| formula | space group | case | measured | method | result |
|---|---|---|---|---|---|
| K2Zn | Pnma | - | - | r2SCAN+rVV10 | ρ_calc 1.54 g cm⁻³; energy relative to the most stable decomposition products 154 meV/atom; cohesive energy of the solid 1.06 eV/atom; D(E_F) 0.59 per eV per atom |
| Ta2B2O7(C2O4) | Cm | - | - | r2SCAN, of the electrons alone, at long wavelengths | birefringence magnitude 0.223; index of refraction 1.615 |
| Ag2HgI4 | P21 | - | Ag2HgI4 (I-4): volume 36.01 Å³/atom (diffraction) | DFT (r2SCAN) | volume 38.5 A^3/atom |
| KGeAs | P63mc | - | - | r2SCAN+rVV10 | effective hole mass m_h* along the direction of largest mass 1.52 m0; splitting between the top two valence bands at the VBM 0.97 eV; smallest splitting between the lowest and next conduction bands near the conduction band minimum 0.47 eV; smallest separation ΔE_min to the next band for near-edge hole states 0.80 eV; max(⟨m_e*⟩, ⟨m_h*⟩) 0.37 m0; contrast between electron and hole directions 16.5 |
| Hg2ZnI2Br4 | C222 | - | - | hybrid DFT (HSE06) | calculated energy band gap 2.62 eV |
| Lu2PdPt | Fm-3m | - | - | DFT (r2SCAN) | bandwidth of hyperbolic dispersion 0.00 eV; C* 18; L* 77; redness (a*) 7; color coordinate b* 17; minimum ħω_p over polarizations 6.47 eV |
| double perovskite Cs2AgAsCl6 | Fm-3m | - | - | r2SCAN+rVV10 | formation enthalpy -1.50 eV/atom |
| rock-salt TlBr | Fm-3m | - | - | DFT (r2SCAN) | total magnetic moment per atom 0.00 μB/atom |
| ZnAlSbSe | Pmn21 | - | - | a calculation of effective masses (r2SCAN on HSE06's structure, without spin-orbit coupling) | smallest principal effective mass of holes 0.13 m0; effective hole mass m_h* along the direction of largest mass 11.71 m0; splitting between the top two valence bands at the VBM 1.04 eV; smallest splitting between the lowest and next conduction bands near the conduction band minimum 0.49 eV; smallest separation ΔE_min to the next band for near-edge hole states 0.47 eV; larger of the average electron and hole effective masses in r2SCAN 0.33 m0 |
| KAuTe2 | P4/mbm | gap: HSE06, wavelength: 589, thickness: 500 | - | r2SCAN+rVV10 with independent particles and HSE06's gap, at long wavelengths | long-wavelength refractive index (IPA) 3.15; independent-particle birefringence Δn in the long-wavelength limit 1.015 |
| Ca2Ga2Sb | R-3m | - | - | DFT (r2SCAN) | Fermi velocity (RMS average) 5.90 10⁵ m/s; middle plasma frequency divided by the lowest 1.0 |
| KCdPS4 | I-4 | - | - | r2SCAN+rVV10 | volume 24.2 A^3/atom |
| Ra3Au2 | P4/mbm | - | - | DFT (r2SCAN) | calculated energy band gap 0.00 eV |
| Cs2KInCl6 | Fm-3m | - | - | r2SCAN+rVV10 | volume 32.0 A^3/atom |
| InSn2Cl5 | I4/mcm | - | - | r2SCAN, averaged at 300 K | mean hole effective mass m_h* 2.17 m0 |
| HfSe3 | P21/m | temperature: 300 | - | r2SCAN+D4 | highest directional κ_L at 300 K (r2SCAN+vdW) 8.3 W/mK; smallest principal value of the lattice thermal conductivity tensor at 300 K from the Boltzmann transport equation with r²SCAN 0.72 W/mK; lattice thermal conductivity anisotropy κ_max/κ_min at 300 K (dispersion-corrected r2SCAN) 11.5; κ_L (avg., isotopically pure, 300 K, r2SCAN-BTE) 4.49 W/mK; average frequency-normalised phonon broadening at 300 K from r2SCAN including dispersion interactions 2.3 %; off-diagonal fraction κ_OD/κ_L at 300 K (BTE, r2SCAN) 2 % |
| CsMn2P2 | I4/mmm | - | volume 23.87 Å³/atom (diffraction) | DFT (r2SCAN) | volume 24.5 A^3/atom |
| PbReO4I | R3 | - | - | r2SCAN+rVV10 | total magnetic moment per atom 0.00 μB/atom |
| ScF2 | P-3m1 | - | - | r2SCAN+rVV10 | bandwidth of hyperbolic dispersion 1.13 eV; C* 61; L* 81; redness (a*) -15; color coordinate b* 59; solar absorption efficiency of a flat surface 50 % |
| 1T-PdTe2 | - | - | formation enthalpy -75.75 kJ/mol (298.15 K, solution calorimetry) | vdW-DF-cx | formation enthalpy -0.34 eV/atom |
| SmTeBr | Pnma | - | - | DFT (r2SCAN) | orientationally averaged coefficient of linear thermal expansion α_L at 300 K from fully quasiharmonic r²SCAN calculations 17.9 ×10⁻⁶ K⁻¹; fraction of the positive contribution to thermal expansion canceled by modes with negative Grüneisen parameters at 300 K (r2SCAN) 0.0 %; minimum principal CTE α_min at 300 K (r2SCAN) 10.1 ×10⁻⁶ K⁻¹; largest principal thermal expansion coefficient at 300 K calculated with r2SCAN 20.9 ×10⁻⁶ K⁻¹; lowest axial thermal expansivity at 300 K from DFT with the r2SCAN functional 10.1 ×10⁻⁶ K⁻¹ |
| CsSb3Te2 | P-3m1 | - | - | r2SCAN+rVV10 with independent particles and HSE06's gap, at long wavelengths | independent-particle birefringence Δn in the long-wavelength limit 1.640; long-wavelength refractive index (IPA) 6.11 |
| Y3Au2 | P4/mbm | - | - | DFT (LDA) | formation enthalpy -0.76 eV/atom |
| TlZnMoO4(OH) | Pnma | - | - | DFT (r2SCAN) | calculated minimum direct band gap 3.36 eV |
| Li2AgPb | Fm-3m | - | Li2AgPb (F-43m): volume 18.61 Å³/atom (diffraction) | DFT-PBE | volume 18.5 A^3/atom |
| cubic perovskite CsSrF3 | - | - | - | the Bethe-Salpeter equation (on r2SCAN's bands) | total oscillator strength of the lowest bright exciton 10.66 per nm³; exciton singlet–triplet splitting 247.7 meV; oscillator strength f of the lowest-energy bright exciton, maximized over light polarization 10.7 per nm³; lowest singlet exciton binding energy from the Bethe–Salpeter equation 1.348 eV; splitting between the lowest singlet and the lowest bright exciton 0.000 meV |
| Sn6SiO8 | F-43m | - | - | DFT (r2SCAN) | formation enthalpy -1.68 eV/atom |
| ZrCl2 | P63/mmc | carriers: electrons | - | a calculation of masses (PBEsol's bands fitted to HSE06's, without spin-orbit coupling) | minimum eigenvalue of the electron effective mass tensor at the HSE06 level 0.78 m0; HSE06 electron effective mass along the heaviest direction 0.79 m0; HSE06 electron DOS mass 2.59 m0; assured electron DOS mass m_de calculated with the HSE06 hybrid functional 2.59 m0; HSE06 minimum direct CB1–CB2 splitting near the CBM 0.34 eV; HSE06-calculated limited DOS effective mass of electrons 2.59 m0 |
| AgTaS3 | Cmcm | - | - | r2SCAN+rVV10 | total magnetic moment per atom 0.00 μB/atom |
| Nb2CN | P4/mmm | - | - | DFT (r2SCAN) | ρ_calc 8.01 g cm⁻³; energy relative to the most stable decomposition products 106 meV/atom; cohesive energy of the solid 7.20 eV/atom; D(E_F) 0.42 per eV per atom |
| PaB2 | P6/mmm | - | - | PBEsol, at 300 K with vibrations | V(300 K) from PBEsol including phonons 11.77 A^3/atom |
| InBr | Fm-3m | - | InBr (orthorhombic, Cmcm): density 4.96 g/cm³ (298 K) | r2SCAN+rVV10 | ρ_calc 4.60 g cm⁻³; cohesive energy of the solid 2.73 eV/atom |